Simulation summary

HSE06+D3 predicts that tetragonal BaCuSF (No. 129) has a calculated energy gap of 2.78 eV. As measured, it has a band gap of 3.2 eV (optical measurement).